Calculated properties

PBEsol gives RbVF3 [Pm-3m] a net magnetic moment of 0.00 μB/atom. LDA gives tetragonal O6 Ru1 Sn1 Sr2 [I4/m] a density of states within about 0.2 eV of the Fermi level of 0.511 states/eV per atom, a spin polarisation near the Fermi level of -92.68 % and a largest spin moment on one atom of 1.340 μB. PBE gives YSc2Al2N5 [R3m] (at 6 GPa) a lattice constant a of 3.118 Å, a lattice constant c of 37.84 Å, a density of 4.734 g/cm³, a mean distance to the nearest neighbour of 2.169 Å, a shortest distance from Al to its first shell of neighbours of 2.111 Å and a longest distance from Al to its first shell of neighbours of 2.123 Å. r2SCAN gives monoclinic Cd2 N4 W1 Zn1 [Pc] (ε_biax = -0.75% in the (001) plane) a volume of 14.2 Å³/atom. PET-OMat-S (machine-learned potential) predicts that trigonal Al1 C2 V1 [P3m1] has a bulk modulus of 171 GPa. SevenNet-0 (machine-learned potential) predicts that tetragonal Al2 As4 Sc1 Y1 [I4/mmm] has a lowest optical phonon at the zone centre (negative if imaginary) of -66.73 cm⁻¹. r2SCAN predicts that rhombohedral Co1 Mo3 [R3̄m] (remark: not the ground state; doubtful: it includes the strain energy of another functional's geometry) has a formation energy of 0.20 eV/atom. PBEsol predicts that a freestanding sheet of Cl2 In1 Te2 Y1 has a hole mass (harmonic mean over directions) of 0.742 m_e. PW91 gives chalcopyrite MgSiN2 [I-42d] a theoretical band gap of 3.47 eV. When MgSiN2 (Pna21) is measured, the band gap is 5.6 eV (X-ray emission and absorption). PBE+D3(BJ) gives trigonal Te ((0001)-plane biaxial strain: -2.25%, cell clamped out of plane) a lowest optical phonon at the zone centre (negative if imaginary) of 80.64 cm⁻¹. PBE gives SiC [P-6m2] a volume of 9.1 Å³/atom. As measured, SiC (R3m) has a volume of 10.36 Å³/atom (diffraction). PBE gives Pb2LaNbO6 [C2/m] (+1% biaxial strain in the (010) plane, other dimensions held) an energy relative to the unstrained cell of 1.607 meV/atom and a mean in-plane stress, positive in tension of 1.922 GPa.